Formula; Space group; Case; Functional; Result; lab value
PtNi2; P2/m; -; PBEsol; "lattice constant a 4.398 Å; unit cell dimension b 2.635 Å; cell length c 6.274 Å; density ρ 14.28 g/cm3; average distance from each atom to its closest neighbor 2.518 Å; β angle of the conventional unit cell 92.09 deg"; -
cubic PtBi2; -; silver substituting for platinum (AgPt), 25% Ag doping; r2SCAN; "lattice constant a 6.833 Å; average of the 6 shortest interatomic distances from the doping site 2.905 Å; ΔV/V (per-atom volumes) 2.790 %"; -
PbCdSeTe; R3m; -; r2SCAN; "lattice constant a 4.330 Å; cell length c 21.21 Å"; -
TiSiC2; P63mc; -; PBEsol; "lattice constant a 3.221 Å; cell length c 10.29 Å"; -
SiO2; -; (0001) slab, thickness ≈ 7 Å; PBEsol; "lattice constant a 4.947 Å; unit cell dimension b 8.569 Å; average distance from each atom to its closest neighbor 1.589 Å; vertical height h between the lowest and highest atoms 6.420 Å"; -
Rb; Im-3m; Sr substituting for Rb, 1 in 32; r2SCAN; "lattice constant a 5.709 Å; average of the 8 shortest interatomic distances from the doping site 4.837 Å; ΔV/V (per-atom volumes) -1.852 %"; -
Al4SiO8; C2/m; -; PBE; "lattice constant a 11.90 Å; unit cell dimension b 2.884 Å; cell length c 9.116 Å; density ρ 3.442 g/cm3; average distance from each atom to its closest neighbor 1.779 Å; β angle of the conventional unit cell 125.5 deg"; Al4SiO8 (2:1 mullite, Pbam): density 3.125 g/cm³ (298 K, X-ray diffraction)
TaNb2C3; Immm; -; PBE; "lattice constant a 3.170 Å; unit cell dimension b 4.482 Å; cell length c 9.514 Å; density ρ 9.896 g/cm3; average distance from each atom to its closest neighbor 2.233 Å; minimum distance between any two atoms 2.225 Å"; -
Zr3CN2; P-3m1; chlorine substituting for nitrogen (ClN), 1-in-8 replacement; PBEsol; "lattice constant a 3.293 Å; cell length c 8.031 Å; average of the 6 shortest interatomic distances from the doping site 2.512 Å; ΔV/V (per-atom volumes) 3.701 %"; -
Co6Pd; C2/m; -; PBEsol; "lattice constant a 7.907 Å; unit cell dimension b 3.535 Å; cell length c 5.591 Å; density ρ 9.871 g/cm3; average distance from each atom to its closest neighbor 2.415 Å; β angle of the conventional unit cell 98.00 deg"; -
TiNbSi2; Immm; arsenic substituting for silicon (AsSi), +0.5% biaxial strain in the (001) plane (indexed on the ordered cell), 6.25% As doping; PBEsol; "lattice constant a 3.554 Å; unit cell dimension b 4.497 Å; cell length c 7.471 Å; average of the 12 shortest interatomic distances from the doping site 2.852 Å; ΔV/V (per-atom volumes) 0.056 %"; -
vacancy-ordered double perovskite Rb2SnCl6; -; -; r2SCAN; lattice constant a 10.18 Å; a = 10.12 Å (K2PtCl6 type (J11))
PtTe; R-3m; -; PBEsol; "lattice constant a 3.957 Å; cell length c 19.91 Å"; a = 3.963, c = 19.98 Å (diffraction)
CoZn; P-6m2; -; PBEsol; "lattice constant a 2.558 Å; cell length c 4.101 Å; density ρ 8.884 g/cm3; average distance from each atom to its closest neighbor 2.527 Å; minimum distance between any two atoms 2.527 Å"; -
In3GaTeSe3; Cm; -; PBE+D3(BJ); "lattice constant a 16.78 Å; unit cell dimension b 4.058 Å; cell length c 7.001 Å; density ρ 5.467 g/cm3; average distance from each atom to its closest neighbor 2.613 Å; β angle of the conventional unit cell 97.22 deg"; -
FeCoNi2; P4mm; -; PBEsol; "lattice constant a 2.452 Å; cell length c 7.046 Å; density ρ 9.101 g/cm3; average distance from each atom to its closest neighbor 2.439 Å; minimum distance between any two atoms 2.427 Å"; -
Ta2WN3; P-62m; -; PBEsol; "lattice constant a 5.155 Å; cell length c 2.884 Å; density ρ 14.71 g/cm3; average distance from each atom to its closest neighbor 2.049 Å; minimum distance between any two atoms 1.998 Å"; -
Ge5Si; P3m1; -; r2SCAN; "lattice constant a 3.963 Å; cell length c 19.66 Å"; -
TaMoCo6; P4/mmm; tungsten substituting for tantalum (WTa), 1-in-4 replacement; PBEsol; "lattice constant a 5.034 Å; cell length c 3.555 Å; average of the 12 shortest interatomic distances from the doping site 2.507 Å; ΔV/V (per-atom volumes) -0.401 %"; -
cubic Li3Bi; Fm-3m; tellurium substituting for bismuth (TeBi), 1-in-8 replacement; r2SCAN; "lattice constant a 6.715 Å; ΔV/V (per-atom volumes) 0.619 %"; -
Cd4ZnSe5; I-4m2; -; r2SCAN; "lattice constant a 4.257 Å; cell length c 30.44 Å"; -
Ge2SbBiSe5; P3m1; -; rev-vdW-DF2; "lattice constant a 4.055 Å; cell length c 16.18 Å; density ρ 6.278 g/cm3; average distance from each atom to its closest neighbor 2.828 Å; average spacing between adjacent layers 16.18 Å"; -
SnSi7C4Ge4; P3m1; -; PBEsol; "lattice constant a 3.529 Å; cell length c 23.71 Å"; -
3R-MoTe2; -; -; rev-vdW-DF2; "lattice constant a 3.556 Å; cell length c 21.16 Å; density ρ 7.550 g/cm3; average distance from each atom to its closest neighbor 2.739 Å; average spacing between adjacent layers 7.054 Å"; MoTe2 (P63/mmc): density 7.7 g/cm³
ordered PtS1.5Te0.5; -; two-dimensional crystal; PBE+D3(BJ); "lattice constant a 3.678 Å; unit cell dimension b 6.369 Å; average distance from each atom to its closest neighbor 2.465 Å; vertical height h between the lowest and highest atoms 7.551 Å; mean separation ⟨d⟩ between sulfur and its 3 closest neighbors 2.439 Å"; -
Pt2Pd4Si3; Amm2; gold substituting for palladium (AuPd) (site 1 of 3), 1-in-16 replacement; PBEsol; "lattice constant a 3.556 Å; unit cell dimension b 11.17 Å; cell length c 6.428 Å; average of the 4 shortest interatomic distances from the doping site 2.507 Å; ΔV/V (per-atom volumes) 0.654 %"; -
chalcopyrite AgGaSe2; -; -; PBE; "lattice constant a 6.046 Å; cell length c 11.27 Å; density ρ 5.410 g/cm3; average distance from each atom to its closest neighbor 2.513 Å; minimum distance between any two atoms 2.462 Å"; a = 5.973, c = 10.85 Å (chalcopyrite), density 5.84 g/cm³ (chalcopyrite, X-ray)
hexagonal diamond Si; -; -; PBEsol; "lattice constant a 3.827 Å; cell length c 6.325 Å; density ρ 2.325 g/cm3; average distance from each atom to its closest neighbor 2.349 Å; d_min (non-H atoms only) 2.349 Å"; "a = 3.8, c = 6.28 Å (δ, hP4, metastable, decompressed from β-Si); Si (Fd-3m): density 2329 kg/m³ (293 K)"
CdZn5S6; P3m1; phosphorus substituting for sulfur (PS) (site 2 of 6), 1-in-18 replacement; r2SCAN; "lattice constant a 3.844 Å; cell length c 19.16 Å; average of the 4 shortest interatomic distances from the doping site 2.355 Å; ΔV/V (per-atom volumes) -0.081 %"; -
TaNbCN; Cm; -; PBE; "lattice constant a 7.738 Å; unit cell dimension b 3.003 Å; cell length c 5.199 Å; density ρ 11.11 g/cm3; average distance from each atom to its closest neighbor 2.231 Å; β angle of the conventional unit cell 132.1 deg"; -
CdAlGaS4; P2; -; PBE; "lattice constant a 5.639 Å; unit cell dimension b 10.30 Å; cell length c 5.643 Å"; -
YLuV2O8; I-4m2; -; PBE; "lattice constant a 7.120 Å; cell length c 6.277 Å; density ρ 5.153 g/cm3; average distance from each atom to its closest neighbor 1.816 Å; minimum distance between any two atoms 1.720 Å"; -